Computed values

According to rev-vdW-DF2, monoclinic copper(II) fluoride has a lattice parameter a of 3.364 Å, a b-axis length of 4.579 Å, a c-axis length of 5.342 Å and a ∠(a, c) of 120.26 deg. When CuF2 (P21/c) is measured, a = 3.294, b = 4.568, c = 5.358 Å (4.2 K, neutron powder diffraction, on the paper's own axes).
At the r²SCAN-L level, orthorhombic potassium silver vanadium sulfide K2AgVS4 in Fddd shows a cell volume per atom of 26 A^3/atom. When it is measured, the volume is 26.18 Å³/atom (diffraction).
According to B3LYP, monoclinic rubidium tetrachloroaurate in C2/c (structure relaxed with r2SCAN+rVV10) has a calculated smallest valence-to-conduction band separation at the same k-point of 3.51 eV.
At the GGA-PBEsol level, hexagonal Mn5Si3 in P63/mcm shows a lattice parameter a of 6.686 Å and a c-axis length of 4.569 Å. Measurements on it find a = 6.91, c = 4.814 Å (Mn5Si3 type).
According to GGA-PBEsol, ThSi2-type barium digermanide has a lattice parameter a of 4.718 Å and a c-axis length of 14.604 Å. In experiments on BaGe2 (I41/amd), a = 4.769, c = 14.737 Å.
At the optB88-vdW level, NaH in Fm-3m shows a cell volume per atom of 14 A^3/atom. When it is measured, the volume is 14.53 Å³/atom (diffraction).
According to LDA, rock-salt VN in Fm-3m has a cell volume per atom of 8 A^3/atom. When it is measured, the volume is 8.77 Å³/atom (diffraction).
At the r²SCAN level, Sr(N3)2 in Fddd shows a static relative permittivity of 6. As measured, it has a static permittivity of 8.3.
According to rev-vdW-DF2, triclinic potassium tetraborate in P-1 has a cell volume per atom of 12 A^3/atom. Experiment gives it a volume of 11.92 Å³/atom (diffraction).
According to rev-vdW-DF2, Reuss's bound, as under hydrostatic pressure, mcconnellite (cuprous chromite) has a bulk modulus B0 of 133 GPa. Experiment gives CuCrO2 (R-3m) a bulk modulus of 156 GPa (3-layer polytype, powder, synchrotron XRD in diamond anvil cell).
At the vdW-DF3-opt2 level, K2S in Fm-3m shows a calculated band gap of 2.2 eV.
According to LAK, tetragonal manganese distannide in I4/mcm has a formation enthalpy of 0.1 eV/atom. In experiments on it, the formation enthalpy is -0.0947 eV/atom (tetragonal, 298 K).